First-principles data

When the point defect P_{C} (site 1 of 3) in a sheet of PbSi₃C₃Sn (16.7% P-doped) is calculated with DFT (PBE) (remark: doubtful), the work function is 4.10 eV.
We ran DFT (PBE) on the (111) Cu3Au-type TiZn₃ surface (thickness t = 8.9 Å) and found that its work function is 4.08 eV.
When the (010) ordered W₀.₈Mo₀.₂ surface (space group Fmmm) (thickness t = 6.7 Å) is calculated with DFT (PBE), the work function is 4.84 eV.
When the (010) CoNiSi₂ surface (space group Pmn2₁) (thickness t = 5.2 Å) is calculated with DFT (PBEsol), the work function is 5.00 eV.
When the (001) surface of GaHg (space group P213) (8.6 Å film) is calculated with DFT (PBE), the work function is 4.21 eV.
We ran DFT (r2SCAN) on the (010) surface of Sc2Nb2AuAg (space group Cm) (7.6 Å film) and found that its work function is 3.54 eV.
When a (110)-oriented surface of β-brass (CuZn) (thickness t = 6.2 Å) is calculated with optB88-vdW, the work function is 4.42 eV.
When the (001) rock-salt titanium(IV) carbide surface (space group Fm3̄m) (thickness t = 10.8 Å) is calculated with DFT (PBE), the work function is 4.58 eV. As measured, it has a work function of 3.8 eV ((001) face, experiment quoted from Oshima et al.).
We ran DFT (r2SCAN) on the (100) AgIn surface (space group C2/m) (thickness t = 11.9 Å) (remark: doubtful: the cells may differ in a second way, such as a distortion that only some of them made, so their differences needn't come from the stated change) and found that its work function is 4.18 eV.
When the neutral point defect v_{In} in a sheet of BiInSe₃ (20 atoms/cell) is calculated with DFT (PBE) (remark: doubtful), the work function is 5.97 eV.
When the (112̄0) NiAs-type chromium(II) telluride surface (space group P6₃/mmc) (thickness t = 6.1 Å) is calculated with DFT-LDA, the work function is 4.53 eV.
We ran DFT-LDA on the (112̄0) ordered In₀.₅Al₀.₅As₀.₅Sb₀.₅ surface (space group R3m) (thickness t = 7.9 Å) and found that its work function is 4.11 eV.